Simulation summary

With PET-OMat-S (machine-learned potential), we obtain for AuBe in P213 a cell volume per atom of 13.0 Å3/atom. In the lab, it shows a volume of 12.71 Å³/atom (diffraction).

With revPBE+D3, we obtain for mohite (dicopper tin trisulfide) a cell volume per atom of 20.1 Å3/atom. Measurements on it find a volume of 20.06 Å³/atom (293 K, diffraction).

Calculations on V2Al in P42/mnm, tetragonal with PET-OMat-S (machine-learned potential) yield an incompressibility of 147 GPa.

With PBEsol, we obtain for Ba3ZrSn2O9 in P4/mmm, tetragonal a D_calc of 6.878 g/cm^3, an average nearest-neighbor distance ⟨dNN⟩ of 2.236 Å, an a of 4.153 Å, a unit cell dimension c of 12.38 Å and an average nearest-neighbor distance at the 6-coordinate Sn site of 2.068 Å.

With r2SCAN+SOC, we obtain for Zn4ZrP2As2 in P4/mmm a heat of formation of -0.39 eV/atom.

Calculations on RuPt in P-6m2 (-3% biaxial strain in the (11-20) plane) with PET-OMat-S (machine-learned potential) yield an E_strain of 30.06 meV/atom and an avg. in-plane stress (+ = tension) of -10.60 GPa.

With PBEsol, we obtain for Zr2N2S in P-3m1, trigonal (remark: without LO-TO splitting) a highest Γ-point phonon frequency of 593 cm^-1.

With PBEsol, we obtain for HfTi3Si4 in Pm, monoclinic (+1% biaxial strain in the (001) plane, other dimensions held) a DOS within ~0.2 eV of EF of 0.296 states/eV per atom, an E_strain of 3.242 meV/atom and an avg. in-plane stress (+ = tension) of 3.645 GPa.

Calculations on Mn6IrPd in P-6m2, hexagonal with MACE-MPA-0 (machine-learned potential) yield a lowest zone-center optical phonon frequency (negative if imaginary) of 87.51 cm^-1.

Calculations on EuYNi2B8 in I4/mmm, tetragonal with PBE+U yield a cell volume per atom of 10.4 Å3/atom.

Calculations on PbSnBr4 in R-3m, rhombohedral with LDA yield an incompressibility of 21 GPa.

With PBE, we obtain for Pd4GeSi in Pmmn, orthorhombic (at 6 GPa) a calculated Eg of 0.00 eV.

With LDA, we obtain for cubic CsO4Cl (+0.5% uniaxial strain along [110]) a calculated Eg of 5.43 eV.

With PBEsol, we obtain for a sheet of ZrSnS4 (+1% biaxial strain in its plane) an ionization potential (IP) of 6.64 eV.

With PBE+D3(BJ), we obtain for Bi2O2Se (bismuth oxyselenide) in I4/mmm, tetragonal a calculated direct gap Eg,dir of 1.470 eV.

With LDA, we obtain for Sc2ZrAs2Se2 in Pmmm, orthorhombic an a of 5.281 Å, a unit-cell edge length b of 5.294 Å, a unit cell dimension c of 5.309 Å, a D_calc of 5.470 g/cm^3, an average nearest-neighbor distance ⟨dNN⟩ of 2.642 Å and a minimum first-shell distance around Sc of 2.641 Å.